DFT results

Within r2SCAN meta-GGA, MgV4Ru5 [P4/mmm] is found to have a cell volume per atom of 13.7 Å^3/atom.
Sr3Si8P14 [P2_1/c] was studied in r2SCAN meta-GGA, where its cell volume per atom equals 21.6 Å^3/atom.
Within r2SCAN meta-GGA, Rb2NpTa3O12 [R-3m] is found to have a cell volume per atom of 16.4 Å^3/atom.
Within r²SCAN+rVV10, CsRbSe5 [Cm] is found to have a cell volume per atom of 32.0 Å^3/atom.
CuAu7 [Fm-3m] was studied in r2SCAN meta-GGA, where its cell volume per atom equals 16.9 Å^3/atom.
Within r2SCAN meta-GGA, Na4Y3BiS8 [R-3m] is found to have a cell volume per atom of 23.0 Å^3/atom.
Within r²SCAN+U, CuMnPdO4 [Imma] is found to have a cell volume per atom of 11.0 Å^3/atom.
SrCa3Pd [Pmn21] was studied in r²SCAN+rVV10, where its cell volume per atom equals 38.3 Å^3/atom.
Within r2SCAN meta-GGA, Y2Ni2Pt5Al [P4/mbm] is found to have a cell volume per atom of 16.3 Å^3/atom.
ZnH4C4O4 [C2/c] was studied in r2SCAN meta-GGA, where its cell volume per atom equals 10.3 Å^3/atom. In the lab, it shows a volume of 10.05 Å³/atom (125 K, diffraction).
Within r²SCAN+rVV10, C16H6S6 [P2_1/c] is found to have a cell volume per atom of 12.7 Å^3/atom.
Within r2SCAN meta-GGA, MnPa2S5 [Pbam] is found to have a cell volume per atom of 20.3 Å^3/atom.
Within r2SCAN meta-GGA, CoNi9Ge2 [P4/mmm] is found to have a cell volume per atom of 10.9 Å^3/atom.
Within r2SCAN meta-GGA, Sc2Ti4Ge3C3 [C2/c] is found to have a cell volume per atom of 14.2 Å^3/atom.
Within r2SCAN meta-GGA, Y2RhCu [P2_1/m] is found to have a cell volume per atom of 21.4 Å^3/atom.
NiRuTeO6 [P-31c] was studied in r²SCAN+U, where its cell volume per atom equals 11.0 Å^3/atom.
CoNi8 [I4/mmm] was studied in r2SCAN meta-GGA, where its cell volume per atom equals 10.5 Å^3/atom.
Within r²SCAN+U, MgCo2(PO4)2 [P2_1/c] is found to have a cell volume per atom of 12.3 Å^3/atom.
Pd12Ag3Au [P4/mmm] was studied in r2SCAN meta-GGA, where its cell volume per atom equals 15.5 Å^3/atom.
SnBS3 [P2_1/c] was studied in r²SCAN+rVV10, where its cell volume per atom equals 20.9 Å^3/atom.
Within r2SCAN meta-GGA, monoclinic CaSi2O5 is found to have a cell volume per atom of 10.0 Å^3/atom. Experiment gives it a volume of 10.00 Å³/atom (diffraction).
Within r²SCAN+rVV10, CsLiIn2I8 [P-3] is found to have a cell volume per atom of 41.2 Å^3/atom.
Within r2SCAN meta-GGA, K5AtO6 [C2/m] is found to have a cell volume per atom of 17.9 Å^3/atom.
Within r2SCAN meta-GGA, Hf6MnZn5 [Immm] is found to have a cell volume per atom of 17.3 Å^3/atom.